AlNS2Cl4 (Pnma): calculated and measured properties

Volume. Calculations give 25.47 Å³/atom with r2SCAN+rVV10. In the lab it is 27.51 Å³/atom (diffraction).